Simulation summary

HfNI, sheet; GGA-PBEsol; ionization potential (IP) 5.0 eV
cubic tin selenide (space group F4̄3m); PET-OMAD-S (machine-learned potential); atomic volume 37 Å^3/atom [observed: SnSe (Fm-3m): volume 27.27 Å³/atom (diffraction)]